Formula; Space group; System; Theory; Computed electronic band gap [eV]; experimental value
Al2NbCu; P4/mmm; using the TiNbAl2 cell parameters; r²SCAN; 0.0; -
geikielite (MgTiO3); R-3; -2.4% uniaxial strain along [1-100]; r²SCAN; 4.0; unstrained MgTiO3 (geikielite, R-3): band gap 3.7 eV
InPtSc; P-62m; -; HISS+SOC; 0.0; -
silver aluminum diselenide; P42/m; -; B3PW91; 3.8; AgAlSe2 (I-42d): band gap 2.55 eV